DFT results

In2SeS in P-3m1, no. 164, isolated sheet, 2-layer-thick film; PBE+D3(BJ); mean electron effective mass: 0.17 m_e
galena (PbS), (001) face, slab thickness = 14.8 Å; HSE06@PBE; electron affinity: 3.39 eV; vs experiment: PbS (Fm-3m): electron affinity = 4.6 eV (300 K)
B1 InN, (110) face, slab thickness = 11.7 Å; PBE; density of states within about 0.2 eV of the Fermi level: 0.184 states/eV per atom
BiCu4P3S4 in Pm, no. 6; PET-MAD-S 1.6 (machine-learned potential); formation energy: -0.25 eV/atom
Al2PSb in P-4m2, no. 115; LDA; calculated band gap: 0.53 eV
InAlAs2 in P-3m1, (10-10) surface, 10.0 Å film; PBEsol; surface energy: 0.68 J/m2
2H-MoTe2 in P63/mmc, sheet, 4 layers; HSE06@PBE; electron affinity: 3.65 eV; vs experiment: MoTe2 (P63/mmc): electron affinity = 4.14 eV (film, 5.6 nm, UPS valence edge combined with the Tauc gap)
HfTiO4 in I-4m2, (100) surface, 7.8 Å film; PBE+U; electron affinity: 3.26 eV